DFT results

CeCuGe (P6₃/mmc), -0.8% biaxial strain in the (0001) plane by AM05+SOC -> net magnetization 0.3 Bohr magnetons per atom; vs expt.: unstrained CeCuGe (P63/mmc): saturation moment per atom 0.4 μB (powder, 4.2 K, magnetization to 35 T extrapolated to zero field)
PdMnO₂ (R3̄m), on the lattice of PdCoO2 by LAK -> net magnetization 0.5 Bohr magnetons per atom
K₂BaMnBr₆ (P3̄m1) by DFT (LDA) -> net magnetization 0.5 Bohr magnetons per atom
MnO (Cmc2₁) by PBEsol+SOC -> net magnetization 0.0 Bohr magnetons per atom
EuNiGe₃ (I4mm) by DFT-PBEsol -> net magnetization 1.3 Bohr magnetons per atom; vs expt.: saturation moment per atom 1.4 μB (BaNiSn3-type tetragonal, single crystal, in a saturating field, 1.8 K, single-crystal magnetisation)
Fe₃CoNi₂ (Pmmm) by AM05 -> net magnetization 1.7 Bohr magnetons per atom
NaNiCl3 (R-3) by HISS -> net magnetization 0.4 Bohr magnetons per atom
Sr₂Co₃O₅ (Immm) by DFT-PBEsol -> net magnetization 0.7 Bohr magnetons per atom